Computed values

We ran DFT-LDA on KInSe2 [I4/mcm] and found that its conduction-band effective mass is 0.21 mₑ.

When ordered Zn₀.₅Hg₀.₅S [No. 115] is calculated with PET-OMAD-S (machine-learned potential), the isotropic shear modulus μ (Hill approximation) is 23.43 GPa, the Young's modulus E in the Hill approximation is 62.99 GPa, the largest normal-mode wavenumber at the simulation cell's Brillouin-zone center is 297.4 cm⁻¹, the energy relative to the composition-weighted average of ZnS and HgS in their F4̄3m forms is 16.41 meV atom⁻¹, the Poisson's ratio νH in the Hill approximation is 0.344 and the longitudinal sound velocity vl (polycrystalline) is 3.981 km/s.

We ran PET-OMAD-S (machine-learned potential) on Ca3CdO4 [Pm-3m] and found that its vt (polycrystal) is 3.878 km/s and its Debye temperature from elastic constants is 540.2 K.

When B2 YRh [No. 221] is calculated with GGA-PBEsol, the volume is 19 Å^3/atom. Measurements on it find a volume of 19.77 Å³/atom (diffraction).